First-principles data

Task: estimate the MACE-MPA-0 (machine-learned potential) result for orthorhombic Mo3Al2GaSb3 in Fmm2, No. 42.
Answer: volume 17 Å³ per atom

Q: What does r²SCAN give for cubic Sc6Ga2C in Fm-3m, No. 225?
A: The volume is 19 Å³ per atom.

Task: estimate the HISS+SOC result for tetragonal SrCuSn in P4/nmm, No. 129.
Answer: volume 26 Å³ per atom

Task: estimate the r2SCAN+D4 result for CsCl-type KH in Pm-3m (+1.2% biaxial strain in the (001) plane).
Answer: volume 19 Å³ per atom
Measurements on unstrained KH (Fm-3m) find a volume of 23.15 Å³/atom (diffraction).